Computed values

According to r2SCAN, ordered Zr0.75Hf0.25O2 [P-43m] has a CBM effective mass of 1.36 m_e.

At the PBEsol level, Ti3VWC5 [R3m] shows an electronic density of states near the Fermi level (within about 0.2 eV) of 0.315 states/eV per atom.

At the PBEsol level, PtCuOSe [R3m] shows an atomic volume of 14.0 Å3/atom.

At the r2SCAN level, high-temperature clinopyroxene LiCrSi2O6 shows a largest local spin magnetic moment μ_spin of 2.880 μB. Experimentally, LiCrSi2O6 (P21/c) has an ordered moment of 2.06 μB (for Cr, by neutron diffraction).

At the HSE06 level, In2Al2As2SbP [Pm] ((100) biaxial strain, ε = +2%) shows a computed E_gap of 0.99 eV.

At the PET-MAD-S 1.6 (machine-learned potential) level, cubic PZO [Pm-3m] shows a VRH shear modulus G of 83.93 GPa, a Hill Young's modulus E_H of 216.1 GPa, an elastic modulus C11 of 325.0 GPa, an elastic modulus C12 of 91.25 GPa and an elastic modulus C44 of 67.07 GPa. Measurements on PbZrO3 (Pm-3m) find a C11 of 180 GPa (cubic perovskite, single crystal, paraelectric phase, just above Tc, slightly clamped, Brillouin light scattering) and a C44 of 71.3 GPa (cubic perovskite, single crystal, paraelectric phase, about 151 K above the antiferroelectric transition, Brillouin light scattering).

At the MACE-MPA-0 (machine-learned potential) level, a two-dimensional crystal of nickel(II) oxide (using the SnO cell parameters) shows a highest Γ-point phonon frequency of the simulation cell of 370.6 1/cm.

According to PBEsol, MgCdZnSe3 [P3m1] (using the MgCdZnS3 cell parameters) has an orientationally averaged effective hole mass (harmonic average) of 0.309 m_e.

At the r2SCAN level, Au9InSn2 [P2] ((001) biaxial strain, ε = +2.4%) shows a longest In bond length in the first coordination shell of 3.180 Å and a relative change in the (001) interplanar spacing of -3.793 %.

At the r2SCAN level, ordered AlP0.2As0.8 [Cm] (remark: doubtful) shows a CBM effective mass of 0.32 m_e.

According to PBE+U, Fe3SO6 [R3] has a largest local spin magnetic moment μ_spin of 4.190 μB.

At the PBE level, VMnGa5 [Cmmm] shows a ΔE_f of -0.17 eV per atom.

At the PBE+D3(BJ) level, germanium disulfide [P4_2/nmc] (-4.5% biaxial (001) strain at constant perpendicular cell length) shows a static dielectric constant of 9.8.

At the PBE level, Ta2NbN3 [P-62m] shows a lattice parameter a of 5.114 Å, a lattice constant c of 5.783 Å, a ρ of 12.60 g/cm^3, a mean nearest-neighbour (NN) spacing of 2.231 Å, a shortest Ta–X distance (X in the first shell) of 2.227 Å and a longest Ta bond length in the first coordination shell of 2.237 Å.

According to PBE, KLaO2 [R-3m] has an atomic volume of 19.0 Å3/atom. Experiment gives it a volume of 18.49 Å³/atom (diffraction).

According to AM05, palladium monosilicide [P2_13] (using the CoSi cell parameters) has an electronic density of states near the Fermi level (within about 0.2 eV) of 0.304 states/eV per atom.